DFT results

A two-dimensional (2D) nanosheet of W2MoS6 (uniaxially strained in-plane by +2.4%, normal to a shortest lattice vector) was studied in PET-MAD-S 1.6 (machine-learned potential), where its energy relative to the unstrained cell equals 6.851 meV/atom and its uniaxial stress, positive in tension equals 3.056 N/m.
W3AlC2 (space group P63/mmc) (+3.38% shear strain between [11-20] and [0001]) was studied in PET-OMAD-S (machine-learned potential), where its energy relative to the unstrained cell equals 5.148 meV/atom and its shear stress equals 3.984 GPa.
TaWO4 (space group P-6m2, No. 187) ((0001) in-plane biaxial strain of +1.5%) was studied in GGA-PBEsol, where its density of states within about 0.2 eV of the Fermi level equals 0.478 states/eV per atom.
Within Stillinger-Weber (force field), ordered HgS0.8Te0.2 (space group I-4m2, No. 119) is found to have a volume of 26.6 Å³/atom.
SnGa4Se7 (space group Pc, No. 7) (under uniaxial strain of +0.5% in the [001] direction) was studied in GGA-PBEsol, where its energy relative to the unstrained cell equals 0.069 meV/atom and its uniaxial stress, positive in tension equals 0.234 GPa.
In the lab, ZrO2 (monoclinic, P21/c) shows a smallest direct gap of 5.3 eV (electron energy loss spectroscopy). Within HSE06@PBE, anatase-type zirconium(IV) oxide (space group I41/amd, No. 141) is found to have a calculated smallest direct gap of 6.170 eV.
Within PBE+D3(BJ), 1T-PtSe2 (space group P-3m1) (-2% uniaxial strain along [0001]) is found to have a density of states within about 0.2 eV of the Fermi level of 0.236 states/eV per atom, a mean Fermi velocity of 4.947 10⁵ m/s, an energy relative to the unstrained cell of 1.338 meV/atom and a uniaxial stress, positive in tension of -1.036 GPa.
Within GGA-PBEsol, Ba2BiTaS6 (space group Fm-3m, No. 225) is found to have a hole mass (harmonic mean over directions) of 0.569 m_e.
Within GFN1-xTB (tight binding), SnSi3 (space group P3m1) (at 1 GPa) (remark: without LO-TO splitting) is found to have a highest zone-center phonon frequency of 458 cm-1.
NaSr2O6I (space group Fm-3m, No. 225) was studied in GGA-PBE, where its mean electron effective mass equals 0.48 m_e.
A two-dimensional (2D) nanosheet of ordered W0.5Mo0.5S2 (uniaxially strained in-plane by +2%, normal to a shortest lattice vector) was studied in GFN1-xTB (tight binding), where its energy relative to the unstrained cell equals 3.395 meV/atom and its uniaxial stress, positive in tension equals 1.757 N/m.
Within LDA, a two-dimensional (2D) nanosheet of VS2 (vanadium(IV) sulfide) (in-plane strain: +1.2%, biaxial) (remark: doubtful) is found to have a net magnetic moment of 0.00 μB/atom.